Compound, Space group, Case, Method, Result, observed
tetragonal CaLa, "P4/mmm, #123", -, LDA, volume 35.0 Å³ per atom, -
alpha-H2Mg, -, +2.25% shear strain between [001] and [100], HSE06@PBE, calculated smallest direct gap 5.767 eV, -
cubic GeHfNi, "F-43m, #216", -, WC, volume 16.3 Å³ per atom, -
hexagonal B2TaV, "P-6m2, #187", -, PBE, volume 13.5 Å³ per atom, -
Rh, -, -, r2SCAN, density of states within about 0.2 eV of the Fermi level 1.251 states/eV per atom; mean Fermi velocity 6.314 10⁵ m/s, -
WVN2, P-6m2, -, PBEsol, elastic Debye temperature 712.7 K, -
TiMo, Pm-3m, -, r2SCAN, volume 15.7 Å³ per atom, -
4H-SZn, "P6_3mc, #186", -, PET-OMat-S+D3(BJ) (machine-learned potential), volume 19.5 Å³ per atom, "volume 19.81 Å³/atom (4-layer polytype, diffraction)"